Computed values

AgBS3 (space group P21/c) by r²SCAN -> strongest IR peak position 591 cm⁻¹, IR intensity of the strongest mode 376 km/mol per formula unit, total integrated infrared absorption intensity per unit volume 8.91 km/mol per Å³, strength of the most intense infrared absorption line normalised to the summed strength of all lines 43 %, frequency of the highest optical mode at q = 0 neglecting LO–TO splitting 745 cm⁻¹
half-Heusler titanium cobalt antimonide by r²SCAN -> strongest IR peak position 261 cm⁻¹, IR intensity of the strongest mode 2142 km/mol per formula unit, total integrated infrared absorption intensity per unit volume 44.10 km/mol per Å³, strength of the most intense infrared absorption line normalised to the summed strength of all lines 97 %, frequency of the highest optical mode at q = 0 neglecting LO–TO splitting 261 cm⁻¹; vs expt.: highest zone-centre phonon 264 cm⁻¹ (half-Heusler, 300 K, Raman spectroscopy)